{"compound": "tetragonal cadmium chromate", "space_group": "I4₁/amd", "method": "PBEsol", "mean electron effective mass [m_e]": 9.00}
{"compound": "tetragonal Sr₂HfNbO₆", "space_group": "I4/m", "method": "PBE", "density of states within about 0.2 eV of the Fermi level [states/eV per atom]": 0.247}
{"compound": "monoclinic barium pernitride", "space_group": "C2/c", "method": "r²SCAN", "density of states within about 0.2 eV of the Fermi level [states/eV per atom]": 0.485}
{"compound": "In5Sb4Bi", "space_group": "Imm2", "system": "-1.5% biaxial strain in the (001) plane", "method": "PBEsol", "longest distance from In to its first shell of neighbours [Å]": 2.883, "strain normal to the (001) plane [%]": 1.667}
{"compound": "BaAl2HfO6", "space_group": "P4/mmm", "method": "optB88-vdW", "hole mass (harmonic mean over directions) [m_e]": 2.045}
{"compound": "HfNb4N5", "space_group": "I4/mmm", "system": "at 12 GPa", "method": "PBE", "change in volume [%]": -3.760}
{"compound": "hexagonal TiMn₆P₄", "space_group": "P-6m2", "method": "PBE", "volume [Å³/atom]": 11.9}
{"compound": "rhombohedral BST50", "space_group": "R3m", "system": "-1% biaxial strain parallel to (0001)", "method": "GW (G0W0 from PBE)", "theoretical smallest direct gap [eV]": 3.478, "lab value": "BaSrTi2O6 (alloy, Pm-3m): smallest direct gap 3.96 eV (film, optical transmittance)"}
{"compound": "tetragonal Sr₂CaHf₃O₉", "space_group": "P4/mmm", "system": "at a pressure of 4.5 GPa", "method": "PBEsol", "remark": "doubtful", "hole mass (harmonic mean over directions) [m_e]": 1.211}
{"compound": "orthorhombic Sn₂GeSiO₈", "space_group": "Cmmm", "system": "-2.4% uniaxial strain parallel to [001]", "method": "PBEsol", "static dielectric constant": 12.8}
{"compound": "orthorhombic TaWAl₄", "space_group": "Cmmm", "method": "PET-OMAD-S (machine-learned potential)", "formation energy [eV/atom]": -0.04}
{"compound": "In5Ga3Te8", "space_group": "C2", "system": "+1.5% shear strain between [100] and [010]", "method": "HSE06", "theoretical band gap [eV]": 0.65}
{"compound": "tetragonal Zn₂SeS", "space_group": "P-4m2", "system": "+1% biaxial strain parallel to (001)", "method": "PBE", "volume [Å³/atom]": 21.9}
{"compound": "10H-silicon carbide", "space_group": "P3m1", "system": "-1% uniaxial strain parallel to [1-100]", "method": "PBE0@PBE", "theoretical band gap [eV]": 3.45, "lab value": "unstrained SiC (4H, P63mc): band gap 3.26 eV (300 K)"}
{"compound": "orthorhombic MnFeNi₂", "space_group": "Pmmm", "system": "-3.6% biaxial strain parallel to (001)", "method": "MEAM (force field)", "volume [Å³/atom]": 11.2}
{"compound": "rhombohedral MgZnO₂", "space_group": "R-3m", "system": "-1.5% biaxial strain parallel to (0001)", "method": "PBEsol", "lowest optical phonon at the zone centre (negative if imaginary) [cm⁻¹]": 170.6, "mean electronic relative permittivity": 3.981}
{"compound": "WCrO6", "space_group": "P21/m", "system": "+3% biaxial strain in the (001) plane", "method": "rev-vdW-DF2", "theoretical band gap [eV]": 1.12}
{"compound": "Tl5Bi3", "space_group": "I4/mcm", "system": "-0.75% uniaxial strain along [100]", "method": "LDA", "theoretical band gap [eV]": 0.00}
{"compound": "orthorhombic MnHg₂Ga₂", "space_group": "Fmmm", "system": "-2.4% biaxial strain parallel to (001)", "method": "PBE", "remark": "not the ground state", "theoretical band gap [eV]": 0.00}
{"compound": "trigonal VSnSe₄", "space_group": "P-3m1", "system": "+3.6% shear deformation between [1-100] and [0001]", "method": "r²SCAN", "density of states within about 0.2 eV of the Fermi level [states/eV per atom]": 0.421, "spin polarisation near the Fermi level [%]": 69.17, "largest spin moment on one atom [μB]": 1.542}
{"compound": "orthorhombic Pt₇FeNi₈", "space_group": "Fmmm", "method": "PBEsol", "net magnetic moment [μB/atom]": 0.67}
{"compound": "CaCu5-type LaCo5", "space_group": "P6/mmm", "system": "-1% biaxial strain in the (0001) plane", "method": "PBEsol", "lattice constant a [Å]": 4.893, "lattice constant c [Å]": 3.960, "density [g/cm³]": 8.768, "mean distance to the nearest neighbour [Å]": 2.498, "shortest distance from La to its first shell of neighbours [Å]": 2.825, "longest distance from La to its first shell of neighbours [Å]": 3.147, "lab value": "unstrained LaCo5 (P6/mmm): a = 5.108, c = 3.95 Å (degassed, hydrogen removed), density 8.03 g/cm³ (approximate)"}
{"compound": "WZ indium(III) phosphide", "method": "PBE", "volume [Å³/atom]": 26.3, "lab value": "InP (F-43m): volume 25.41 Å³/atom (diffraction)"}
{"compound": "cubic Mn₃NCl₃", "space_group": "Pm-3m", "system": "lattice fixed to that of Mg₃NCl₃", "method": "PW91+U", "largest spin moment on one atom [μB]": 4.617}
{"compound": "rhombohedral Pb₅As", "space_group": "R32", "system": "lattice fixed to that of Pb₅Sb", "method": "PBEsol", "mean distance to the nearest neighbour [Å]": 3.419, "mean distance from the As site to its 12 nearest neighbours [Å]": 3.447}
{"compound": "Cu3PS4", "space_group": "P21", "method": "PBEsol", "volume [Å³/atom]": 17.3, "lab value": "Cu3PS4 (Pmn21): volume 17.52 Å³/atom (diffraction)"}
{"compound": "monoclinic Ge₄SSe₃", "space_group": "Pm", "method": "LDA", "hole mass (harmonic mean over directions) [m_e]": 0.330}
{"compound": "Pt2GeSi", "space_group": "Pmn21", "system": "-1% biaxial strain in the (010) plane", "method": "PBEsol", "volume [Å³/atom]": 15.4}
{"compound": "tetragonal Cd₄HgS₅", "space_group": "I-4", "method": "MACE-MPA-0 (machine-learned potential)", "volume [Å³/atom]": 26.5}
{"compound": "orthorhombic TiV₂NbO₈", "space_group": "Pmmm", "system": "+0.8% uniaxial strain parallel to [100]", "method": "PBE", "lattice constant a [Å]": 2.980, "lattice constant b [Å]": 6.559, "lattice constant c [Å]": 6.618, "density [g/cm³]": 4.758, "mean distance to the nearest neighbour [Å]": 1.978, "shortest distance from O to its first shell of neighbours [Å]": 1.969}
{"compound": "hexagonal titanium(II) sulfide", "space_group": "P-6m2", "system": "-2% uniaxial strain parallel to [0001]", "method": "PBE", "volume [Å³/atom]": 14.8, "lab value": "unstrained TiS (R-3m): volume 14.86 Å³/atom (diffraction)"}
{"compound": "trigonal MoNbN₂", "space_group": "P3m1", "method": "MACE-MPA-0 (machine-learned potential)", "remark": "without LO-TO splitting", "highest zone-center phonon frequency [cm-1]": 477}